SnV$_3$ [Cmcm, no. 63], non-spin-polarized; r²SCAN; average volume per atom: 15 A^3/atom [observed: SnV3 (Pm-3n): volume = 15.35 Å³/atom (diffraction)]
CsRbPdC2 [P-3m1]; r²SCAN+rVV10; average volume per atom: 27 A^3/atom
PoTl [Fm-3m, no. 225]; PBEsol; average volume per atom: 33 A^3/atom
BaTaO2N [P4mm]; r²SCAN; average volume per atom: 14 A^3/atom
GeH [P6$_3$/mmc, no. 194]; HSE06+D3; average volume per atom: 20 A^3/atom
Sr$_3$BC$_2$H [P4/mmm, no. 123]; HSE06; average volume per atom: 18 A^3/atom
B$_4$MgTi [Immm, no. 71]; r²SCAN; average volume per atom: 9 A^3/atom
As$_2$CdW [P-6m2, no. 187]; r²SCAN; average volume per atom: 21 A^3/atom
Tl$_4$V$_2$O$_7$·2H$_2$O [P-1, no. 2]; r²SCAN+rVV10; average volume per atom: 15 A^3/atom
CdMg$_5$O$_{12}$Te$_2$ [P3$_1$, no. 144]; r²SCAN; average volume per atom: 11 A^3/atom
PbPtSr [Pnma, no. 62]; r²SCAN; average volume per atom: 26 A^3/atom
FTl [I4$_1$/amd, no. 141]; rev-vdW-DF2; average volume per atom: 23 A^3/atom [observed: FTl (Pma2): volume = 21.63 Å³/atom (diffraction)]
LiAl2H [P4/nmm]; r²SCAN; average volume per atom: 13 A^3/atom
Al$_4$Hf [I4/m, no. 87]; r²SCAN; average volume per atom: 17 A^3/atom
Pd$_5$SeZn [P4/mmm, no. 123]; r²SCAN+rVV10; average volume per atom: 15 A^3/atom
Ag$_2$F$_6$Th [P-62m, no. 189]; r²SCAN; average volume per atom: 14 A^3/atom
AsPZn [P2$_1$, no. 4]; HSE06; average volume per atom: 23 A^3/atom
O$_8$UV$_2$ [Pmmn, no. 59]; r²SCAN; average volume per atom: 13 A^3/atom [observed: O8UV2 (Pnma): volume = 15.90 Å³/atom (diffraction)]
ZrNiPt2 [P4/mmm]; r²SCAN; average volume per atom: 15 A^3/atom
Bi$_2$BrSe [R-3m, no. 166]; r²SCAN+rVV10; average volume per atom: 33 A^3/atom
AsNaZn [P6$_3$/mmc, no. 194]; r²SCAN; average volume per atom: 22 A^3/atom
Bi$_2$Sb$_4$Te$_3$ [P-3m1, no. 164], non-spin-polarized; r²SCAN; average volume per atom: 34 A^3/atom
PbSn11N16 [P-4m2]; HSE06; average volume per atom: 13 A^3/atom
NaSrSn2P2 [P4mm]; r²SCAN+rVV10; average volume per atom: 27 A^3/atom
vacancy-ordered double perovskite Cl$_6$Cs$_2$Zr; HSE06+D3; average volume per atom: 30 A^3/atom [observed: volume = 31.50 Å³/atom (diffraction)]
SSc [P6$_3$/mmc, no. 194]; r²SCAN+rVV10; average volume per atom: 18 A^3/atom [observed: SSc (Fm-3m): volume = 17.23 Å³/atom (diffraction)]
high-temperature CCuN; r²SCAN; average volume per atom: 16 A^3/atom
MoZn$_9$ [P-3m1, no. 164]; r²SCAN; average volume per atom: 14 A^3/atom
Cl$_6$Cs$_2$Pb [P-3m1, no. 164]; r²SCAN+rVV10; average volume per atom: 31 A^3/atom [observed: Cl6Cs2Pb (Fm-3m): volume = 31.57 Å³/atom (diffraction)]
CsN$_6$Rb [R-3m, no. 166]; r²SCAN; average volume per atom: 20 A^3/atom
δ′-NTi$_2$; PBEsol; average volume per atom: 12 A^3/atom [observed: volume = 12.58 Å³/atom (diffraction)]
half-Heusler CdLiSb; r²SCAN; average volume per atom: 25 A^3/atom